Computed values

rhombohedral Sr4TeSe3 in R-3m / DFT (LDA) / ΔHf: -2.02 eV atom⁻¹
Cs2NaInH6 in Fm-3m / DFT (LDA) / ΔHf: -0.27 eV atom⁻¹
SbS2 in C2/m, -1% biaxial strain in the (001) plane / PET-MAD-S 1.6+D3(BJ) (machine-learned potential) (remark: without LO-TO splitting) / highest-frequency Γ mode without LO–TO splitting: 491 cm-1
monoclinic Nb4AsP3 in C2 / DFT-PBEsol / volume per atom: 15.9 Å^3/atom
orthorhombic AuYCaTe3 in Cmcm / DFT (LDA) (remark: doubtful: it includes the strain energy of another functional's geometry) / ΔHf: -1.13 eV atom⁻¹
orthorhombic AlCuNi2 in Pmmm / MACE-MPA-0 (machine-learned potential) / GH: 55.38 GPa / Young's modulus (Voigt–Reuss–Hill average): 148.9 GPa / structural energy difference relative to the P4/mmm form: 34.50 meV per atom / Poisson's ratio (Voigt–Reuss–Hill average): 0.345 / vL (polycrystal): 5.626 km/s / polycrystalline transverse sound velocity: 2.740 km/s
orthorhombic Ca3SiO in Imma / r²SCAN+D3(BJ) / volume per atom: 20.4 Å^3/atom; vs experiment: Ca3SiO (Pnma): volume = 20.98 Å³/atom (diffraction)
hexagonal MgO in P63/m / DFT-HSE06 / calculated minimum direct band gap: 4.982 eV; vs experiment: MgO (rock-salt, Fm-3m): band gap = 7.8 eV (approximate)